First-principles data

(11-20) hexagonal CrMoCN surface [P-6m2], 6.9 Å slab
functional: DFT-r2SCAN
remark: doubtful
work function: 4.07 eV

2H-SnS2 [P-3m1], sheet, 2 layers
functional: PBEsol+D3
calculated smallest direct gap: 1.714 eV
measured: bulk SnS2 (P-3m1): smallest direct gap = 2.88 eV (optical measurement)

(11-20) trigonal ordered HgS₀.₅Se₀.₅ surface [P3m1], 8.5 Å slab
functional: DFT (LDA)
ionization energy: 5.78 eV

MnVN2 [R-3m], (11-20) surface, 4.3 Å film
functional: DFT-PBE
remark: doubtful
largest spin moment on one atom: 3.291 μB

HfTaC2 [R-3m], (11-20) surface, 8.0 Å film
functional: DFT-PBE
density of states within about 0.2 eV of the Fermi level: 0.283 states/eV per atom

tetragonal Sc₂AlN₃ [I4/mmm]
functional: DFT (LDA)
remark: doubtful: it includes the strain energy of another functional's geometry
formation energy: -2.04 eV per atom

hcp Zn [P6₃/mmc]
functional: CHGNet 0.3.0 (machine-learned potential)
volume: 15.4 Å³ per atom
measured: volume = 15.21 Å³/atom (diffraction)

HfZrS4 [P2/m], sheet, 1 layer
functional: HSE06@PBE
electron affinity: 4.87 eV

monoclinic Al₂In₂GaP₅ [Pm]
functional: DFT-PBE
volume: 22.9 Å³ per atom

orthorhombic MnSeO₃ [Pnma]
functional: DFT-HSE06
remark: not the ground state
calculated band gap: 4.19 eV

NbWMo [Cmcm], (001) surface, 9.1 Å film
functional: DFT-PBE
surface energy: 2.76 J/m²

monoclinic Mg₂HfZrTi₂O₁₀ [Cm]
functional: DFT-r2SCAN
density: 4.826 g/cm³
mean distance to the nearest neighbour: 1.956 Å
lattice constant a: 10.02 Å
lattice constant b: 3.865 Å
lattice constant c: 10.20 Å
β of the conventional cell: 90.24 °